Computed values

triclinic MoTe$_4$Br in P-1, 2D slab, 2 layers; LDA; calculated band gap 1.0 eV
monoclinic AgKSb$_2$S$_4$ in C2, (100) surface, 10.2 Å film; GGA-PBEsol; calculated band gap 1.4 eV
Na in Im-3m; optB88-vdW; calculated band gap 0.0 eV [expt.: band gap 0 eV (bcc, a metal, no gap)]
monoclinic BiSbTe$_3$ in P2$_1$/m, 2D slab, 1 layer; LDA; calculated band gap 0.8 eV
tetragonal zirconium silicon telluride in P4/nmm, (100) surface, 20.4 Å film; HSE06 (remark: doubtful: the step to a band edge, which was taken from another method's bands, may not hold here); calculated band gap 0.0 eV
InSc$_2$N$_3$, (001)-oriented slab, about 10 Å thick ({110} on the underlying cubic axes), with Y for the outermost Sc; HSE06; calculated band gap 1.3 eV
L21 AlMn$_2$V, (110) surface, 10.1 Å film; GGA-PBE (remark: doubtful); calculated band gap 0.0 eV
hcp elemental magnesium in P6$_3$/mmc; r2SCAN+rVV10; calculated band gap 0.0 eV [expt.: band gap 0 eV (a metal, no gap)]
InGaAl2O6 in Cm; HSE06@PBE; calculated band gap 4.2 eV
monoclinic Bi$_2$InTlF$_8$ in Cm; HSE06@PBE; calculated band gap 4.3 eV
orthorhombic MoSeTe in Pmn2$_1$, 2D slab, 1 layer; LDA; calculated band gap 0.0 eV
ZrHf$_3$Se$_8$, 2D slab; GGA-PBE; calculated band gap 0.6 eV